DFT results

According to GGA-PBE, ordered Ta0.75Nb0.25N (C2) has a polycrystalline P-wave velocity of 7.089 km s⁻¹, a transverse elastic wave velocity in the polycrystal of 4.340 km s⁻¹ and a θ_D from elastic constants of 642.7 K.

At the GGA-PBE level, LiAlS2 (R3m) shows a min. optical phonon freq. at Γ (imag. as negative) of 88.74 cm⁻¹.

At the DFT-LDA level, an atomically thin sheet of tungsten ditelluride (WTe2) (Pmn21) (2 monolayers) shows a work function of 4.65 eV. When WTe2 (Pmn21) is measured, the work function is 4.9 eV ((001) face, laser ARPES).

According to GGA-PBEsol, YCeAg2Se4 (C2/m) has a largest local spin magnetic moment μ_spin of 0.937 μ_B.